First-principles data

We ran PBEsol on cubic spinel CuRh2O4 (-0.5% biaxial strain in the (001) plane) and found that its volume per atom is 11.0 Å³ per atom. Experiment gives unstrained CuRh2O4 (I41/amd) a volume of 10.76 Å³/atom (295 K, diffraction).